Within PBE, trigonal tellurium (P3221) is found to have a single-crystal elastic constant C33 of 66.55 GPa, a single-crystal elastic constant C44 of 32.23 GPa, a Poisson's ratio νH in the Hill approximation of 0.216, a polycrystalline longitudinal sound velocity of 2.708 km s⁻¹, a shear sound speed (polycrystalline) of 1.630 km s⁻¹ and a Debye temperature derived from elastic moduli of 164.6 K. Experimentally, it has a C33 of 70 GPa (trigonal, single crystal), a C44 of 31.4 GPa (trigonal, single crystal), a Poisson's ratio of 0.33 (hexagonal), a longitudinal speed of sound of 2610 m/s (hexagonal, 293 K), a transverse speed of sound of 1.41 km/s (polycrystal, 98% dense, ultrasonic pulse-echo) and a Debye temperature of 153 K (low temperature limit).
Within PBEsol, ordered In0.5Al0.5As (P-4m2) (same cell size and shape as InAlP2) is found to have a single-crystal elastic constant C33 of 122.0 GPa, a single-crystal elastic constant C44 of 38.27 GPa, a Poisson's ratio νH in the Hill approximation of 0.368, a polycrystalline longitudinal sound velocity of 5.131 km s⁻¹, a shear sound speed (polycrystalline) of 2.343 km s⁻¹ and a Debye temperature derived from elastic moduli of 277.6 K.
CuAu-ordered In0.5Ga0.5P was studied in LDA, where its single-crystal elastic constant C33 equals 116.7 GPa, its single-crystal elastic constant C44 equals 54.11 GPa, its Poisson's ratio νH in the Hill approximation equals 0.268, its Vickers hardness predicted by an empirical model equals 6.374 GPa, its polycrystalline longitudinal sound velocity equals 5.405 km s⁻¹ and its shear sound speed (polycrystalline) equals 3.043 km s⁻¹.
YScO3 (R-3) was studied in PBEsol, where its single-crystal elastic constant C33 equals 215.9 GPa, its single-crystal elastic constant C44 equals 72.28 GPa, its Poisson's ratio νH in the Hill approximation equals 0.312, its polycrystalline longitudinal sound velocity equals 7.387 km s⁻¹, its shear sound speed (polycrystalline) equals 3.859 km s⁻¹ and its Debye temperature derived from elastic moduli equals 549.2 K.
Within PBEsol, YGaAl2N4 (P-42m) (same cell size and shape as ScGaAl2N4) is found to have a single-crystal elastic constant C33 of 258.8 GPa, a single-crystal elastic constant C44 of 62.99 GPa, a Poisson's ratio νH in the Hill approximation of 0.391, a polycrystalline longitudinal sound velocity of 7.629 km s⁻¹, a shear sound speed (polycrystalline) of 3.228 km s⁻¹ and a Debye temperature derived from elastic moduli of 479.8 K.
Within PBEsol+D3(BJ)-ATM, NaMgSb (P4/nmm) (same cell size and shape as NaMgBi) is found to have a single-crystal elastic constant C33 of 50.23 GPa, a single-crystal elastic constant C44 of 13.47 GPa, a Poisson's ratio νH in the Hill approximation of 0.237, a polycrystalline longitudinal sound velocity of 3.714 km s⁻¹, a shear sound speed (polycrystalline) of 2.180 km s⁻¹ and a Debye temperature derived from elastic moduli of 240.2 K.
BaMg2Sb2 (P-3m1) was studied in rev-vdW-DF2, where its single-crystal elastic constant C33 equals 66.45 GPa, its single-crystal elastic constant C44 equals 25.50 GPa, its Poisson's ratio νH in the Hill approximation equals 0.229, its polycrystalline longitudinal sound velocity equals 3.995 km s⁻¹, its shear sound speed (polycrystalline) equals 2.368 km s⁻¹ and its Debye temperature derived from elastic moduli equals 242.7 K.
BNO4 (I-4) was studied in PBEsol, where its single-crystal elastic constant C33 equals 237.6 GPa and its single-crystal elastic constant C44 equals 133.1 GPa.
antimony sulfide (R-3m) was studied in optB88-vdW, where its single-crystal elastic constant C33 equals 47.40 GPa and its single-crystal elastic constant C44 equals 27.25 GPa.
Cu2ScAlO4 (P-3m1) was studied in r2SCAN, where its single-crystal elastic constant C33 equals 487.4 GPa and its single-crystal elastic constant C44 equals 29.03 GPa.
Within PBE+D3(BJ), ordered Sn0.5Si0.5S2 (P-4m2) is found to have a single-crystal elastic constant C33 of 26.45 GPa, a single-crystal elastic constant C44 of 12.02 GPa and a Poisson's ratio νH in the Hill approximation of 0.269.
Within PBEsol, wurtzite CdSe (P63mc) is found to have a single-crystal elastic constant C33 of 83.80 GPa and a single-crystal elastic constant C44 of 13.04 GPa. In experiments on CdSe (P63mc), the C33 is 81.7 GPa (hexagonal, 298 K, ultrasound) and the C44 is 13.17 GPa (single crystal, 298 K).
beta-silicon nitride (P63/m starting geometry) was studied in LDA, where its single-crystal elastic constant C33 equals 552.9 GPa and its single-crystal elastic constant C44 equals 97.25 GPa. In the lab, Si3N4 (P63/m) shows a C33 of 574 GPa (β, single crystal) and a C44 of 120 GPa (β, single crystal, single-crystal grains in sintered ceramic).
Within r2SCAN, Li8GeO6 (P63cm) is found to have a single-crystal elastic constant C33 of 148.2 GPa, a single-crystal elastic constant C44 of 63.60 GPa, a Poisson's ratio νH in the Hill approximation of 0.217, a polycrystalline longitudinal sound velocity of 7.647 km s⁻¹, a shear sound speed (polycrystalline) of 4.597 km s⁻¹ and a Debye temperature derived from elastic moduli of 721.7 K.
hafnia (P-3m1) was studied in PBE+D3(BJ), where its single-crystal elastic constant C33 equals 33.11 GPa and its single-crystal elastic constant C44 equals 3.62 GPa.
Within PBEsol, TaWO4 (I-4m2) is found to have a single-crystal elastic constant C33 of 325.3 GPa, a single-crystal elastic constant C44 of 44.00 GPa and a Poisson's ratio νH in the Hill approximation of 0.286.
ZrSSe (P3m1) was studied in PBE+D3(BJ), where its single-crystal elastic constant C33 equals 46.85 GPa and its single-crystal elastic constant C44 equals 13.41 GPa.
ScIn2AlO6 (P-6m2) was studied in r2SCAN+rVV10, where its single-crystal elastic constant C33 equals 298.8 GPa, its single-crystal elastic constant C44 equals 88.28 GPa, its Poisson's ratio νH in the Hill approximation equals 0.323, its polycrystalline longitudinal sound velocity equals 7.221 km s⁻¹, its shear sound speed (polycrystalline) equals 3.693 km s⁻¹ and its Debye temperature derived from elastic moduli equals 541.3 K.
Within PBE+D3(BJ), Be3CS (P3m1) is found to have a single-crystal elastic constant C33 of 62.72 GPa and a single-crystal elastic constant C44 of 3.25 GPa.
K2Ca2AsSb (P4mm) was studied in LDA, where its single-crystal elastic constant C33 equals 39.11 GPa, its single-crystal elastic constant C44 equals 6.52 GPa, its Poisson's ratio νH in the Hill approximation equals 0.295, its polycrystalline longitudinal sound velocity equals 3.587 km s⁻¹, its shear sound speed (polycrystalline) equals 1.935 km s⁻¹ and its Debye temperature derived from elastic moduli equals 198.9 K.
Within PBE+D3(BJ), indium monotelluride (P63/mmc) is found to have a single-crystal elastic constant C33 of 35.27 GPa, a single-crystal elastic constant C44 of 8.82 GPa and a Poisson's ratio νH in the Hill approximation of 0.265.
indium monosulfide (P-6m2) was studied in PBE+D3(BJ), where its single-crystal elastic constant C33 equals 34.25 GPa and its single-crystal elastic constant C44 equals 11.10 GPa.
NaZnP (P4/nmm) was studied in PBE, where its single-crystal elastic constant C33 equals 81.32 GPa, its single-crystal elastic constant C44 equals 27.17 GPa, its Poisson's ratio νH in the Hill approximation equals 0.254, its polycrystalline longitudinal sound velocity equals 4.806 km s⁻¹, its shear sound speed (polycrystalline) equals 2.761 km s⁻¹ and its Debye temperature derived from elastic moduli equals 342.4 K.
Within PBE, α-NaS (P-62m) is found to have a single-crystal elastic constant C33 of 59.28 GPa, a single-crystal elastic constant C44 of 7.69 GPa, a Poisson's ratio νH in the Hill approximation of 0.294, a polycrystalline longitudinal sound velocity of 4.688 km s⁻¹, a shear sound speed (polycrystalline) of 2.533 km s⁻¹ and a Debye temperature derived from elastic moduli of 296.5 K.